Calculations on Chevrel-phase Mo$_6$NaSe$_8$ with GGA-PBEsol yield a lattice constant a of 9.474 Å, a lattice constant c of 11.72 Å, a density of 6.728 g/cm³, a mean distance to the nearest neighbour of 2.536 Å, a shortest distance from Se to its first shell of neighbours of 2.506 Å and a longest distance from Se to its first shell of neighbours of 2.747 Å. Experiment gives it a = 9.572, c = 11.716 Å (300 K, diffraction).
Calculations on O$_6$Si$_2$Zr (C222, no. 21) (at p = 3 GPa) with GGA-PBEsol yield a lattice constant a of 5.138 Å, a lattice constant b of 9.770 Å, a lattice constant c of 5.962 Å, a density of 2.701 g/cm³, a mean distance to the nearest neighbour of 1.648 Å and a mean distance from the Zr site to its 4 nearest neighbours of 1.934 Å.
With GGA-PBE, we obtain for ordered VTa$_{0.5}$Nb$_{0.5}$O$_4$ (Immm, no. 71) (ferromagnetic) a lattice constant a of 6.041 Å, a lattice constant b of 6.619 Å, a lattice constant c of 6.733 Å, a density of 6.214 g/cm³ and a mean distance to the nearest neighbour of 2.000 Å.
Calculations on MoVS3Se (P3m1) with PBE+D3(BJ) yield a lattice constant a of 3.179 Å, a lattice constant c of 11.92 Å, a density of 5.123 g/cm³, a mean distance to the nearest neighbour of 2.392 Å, a shortest distance from Mo to its first shell of neighbours of 2.391 Å and a longest distance from Mo to its first shell of neighbours of 2.520 Å.
Calculations on CdSnTe$_2$ (R$\bar{3}$m, no. 166) (at p = 3 GPa) with GGA-PBEsol yield a lattice constant a of 4.299 Å, a lattice constant c of 20.60 Å, a density of 7.349 g/cm³, a mean distance to the nearest neighbour of 2.995 Å and a mean distance from the Cd site to its 6 nearest neighbours of 2.971 Å.
With GGA-PBEsol, we obtain for In2PSb (P3m1) a lattice constant a of 4.355 Å, a lattice constant c of 7.199 Å, a density of 5.369 g/cm³, a mean distance to the nearest neighbour of 2.615 Å, a shortest distance from In to its first shell of neighbours of 2.548 Å and a longest distance from In to its first shell of neighbours of 2.813 Å.
With GGA-PBE, we obtain for cubic CsI$_3$Pb a lattice constant a of 6.407 Å, a density of 4.552 g/cm³ and a mean distance to the nearest neighbour of 3.469 Å. When CsI3Pb (Pm-3m) is measured, a = 6.289 Å (cubic perovskite).
Calculations on C$_3$Ta$_2$Zr (P$\bar{3}$m1, no. 164) with GGA-PBEsol yield a lattice constant a of 3.189 Å, a lattice constant c of 7.828 Å, a density of 11.78 g/cm³ and a mean distance to the nearest neighbour of 2.240 Å.
With PBE+D3(BJ), we obtain for B2NP (P3m1) a lattice constant a of 2.598 Å, a lattice constant c of 14.37 Å, a density of 2.635 g/cm³ and a mean distance to the nearest neighbour of 1.715 Å.
With r2SCAN+D3(BJ), we obtain for Mo4SSe7 (P3m1) (+2% biaxial strain in the (0001) plane) a lattice constant a of 3.350 Å, a lattice constant c of 25.62 Å, a density of 6.457 g/cm³, a mean distance to the nearest neighbour of 2.521 Å, a shortest distance from Se to its first shell of neighbours of 2.536 Å and a longest distance from Se to its first shell of neighbours of 2.545 Å.
With GGA-PBEsol, we obtain for Hf$_3$Ni$_2$Si$_3$ (Cmcm, no. 63) ((001) in-plane biaxial strain of -3%) a lattice constant a of 3.697 Å, a lattice constant b of 9.444 Å, a lattice constant c of 13.11 Å, a density of 10.70 g/cm³, a mean distance to the nearest neighbour of 2.403 Å and a shortest distance from Ni to its first shell of neighbours of 2.214 Å. Measurements on Hf3Ni2Si3 (Cmcm) find a = 3.831, b = 9.862, c = 13.003 Å (diffraction, on the paper's own axes). Measurements on unstrained Hf3Ni2Si3 (orthorhombic, Cmcm) find a density of 9.97 g/cm³ (X-ray density, X-ray diffraction).
Calculations on Cl$_4$CuGa (Cmmm, no. 65) with GGA-PBEsol yield a lattice constant a of 7.852 Å, a lattice constant c of 3.516 Å, a density of 3.719 g/cm³, a mean distance to the nearest neighbour of 2.375 Å, a shortest distance from Cu to its first shell of neighbours of 2.352 Å and a longest distance from Cu to its first shell of neighbours of 2.352 Å.
With PBE+U, we obtain for BaMn$_2$Nb$_2$O$_9$ (Cmc2$_1$, no. 36) a lattice constant a of 24.33 Å, a lattice constant b of 5.695 Å and a lattice constant c of 5.597 Å.
With GGA-PBE, we obtain for Ag$_3$Ta (Pm$\bar{3}$m, no. 221) a lattice constant a of 4.164 Å, a density of 11.61 g/cm³, a mean distance to the nearest neighbour of 2.944 Å, a shortest distance from Ag to its first shell of neighbours of 2.944 Å and a longest distance from Ag to its first shell of neighbours of 2.944 Å.
With GGA-PBEsol, we obtain for δ′-NTi$_2$ a lattice constant a of 4.106 Å, a lattice constant c of 8.775 Å, a density of 4.926 g/cm³, a mean distance to the nearest neighbour of 2.030 Å, a shortest distance from N to its first shell of neighbours of 2.030 Å and a longest distance from N to its first shell of neighbours of 2.060 Å. In experiments on it, a = 4.14, c = 8.805 Å (diffraction). In experiments on NTi2 (P42/mnm), the density is 4.913 g/cm³ (X-ray density).
Calculations on BGe$_2$V (R3m, no. 160) with GGA-PBEsol yield a lattice constant a of 3.086 Å, a lattice constant c of 19.93 Å, a density of 6.276 g/cm³ and a mean distance to the nearest neighbour of 2.274 Å.